With DFT (PBE), we obtain for ordered MnPS1.5Se1.5 (R3, rhombohedral) a magnetic moment of 0.00 μB per atom.

Measurements on Al1.5Ga0.5O3 (alloy, R-3c) find a band gap of 7.88 eV (film, XPS energy-loss onset). Calculations on ordered Al1.5Ga0.5O3 (R3, rhombohedral) with HSE06@PBE yield a calculated smallest direct gap of 6.707 eV.

With MACE-MPA-0 (machine-learned potential), we obtain for Pb2HfSnO6 (Pmm2, orthorhombic) (remark: without LO-TO splitting) a highest zone-center phonon of 678 cm⁻¹.

Calculations on In3BAs4 (Pm) with PET-OMat-S (machine-learned potential) yield a lowest optical phonon at the zone centre (negative if imaginary) of 29.88 cm⁻¹.

With DFT (PBEsol), we obtain for HfSiC2 (P63mc) (+1% biaxial strain in the (10-10) plane) an energy relative to the unstrained cell of 2.496 meV/atom and a mean in-plane stress, positive in tension of 3.109 GPa.

Experimentally, Cs2SnCl6 (Fm-3m) has an optical gap of 4.66 eV (diffuse reflectance). With vdW-DF-cx, we obtain for vacancy-ordered double perovskite Cs2SnCl6 (Fm-3m, cubic) a calculated band gap of 2.19 eV.

With DFT (PBE), we obtain for ZrVTa2Ti2C6 (P3m1) (-3% biaxial strain in the (0001) plane) a density of states within about 0.4 eV of the Fermi level of 0.301 states/eV per atom.

With DFT (PBEsol), we obtain for CsCl-type NiAl (+1% biaxial strain in the (001) plane) a density of states within about 0.2 eV of the Fermi level of 0.417 states/eV per atom, a mean Fermi velocity of 7.311 10⁵ m/s, an energy relative to the unstrained cell of 0.904 meV/atom and a mean in-plane stress, positive in tension of 1.381 GPa.

Calculations on ordered Sn0.5Ge0.5O2 (Cmmm, orthorhombic) (+2% biaxial strain in the (001) plane) with rigid-ion Morse (force field) yield a lowest optical phonon at the zone centre (negative if imaginary) of 169.7 cm⁻¹.

As measured, La (Fm-3m) has a volume of 37.03 Å³/atom (diffraction). With CHGNet 0.3.0 (machine-learned potential), we obtain for hexagonal close-packed La a volume of 37.7 Å³ per atom.

Measurements on Rb2SnCl6 (Fm-3m) find a formation enthalpy of -1529 kJ/mol (powder, 298 K, solution calorimetry). Calculations on vacancy-ordered double perovskite Rb2SnCl6 (Fm-3m, cubic) with PBEsol+D3(BJ) yield a formation energy of -1.70 eV per atom.

With PET-MAD-S 1.6 (machine-learned potential), we obtain for Sn2PbSi (P-4m2, tetragonal) a bulk modulus of 45 GPa.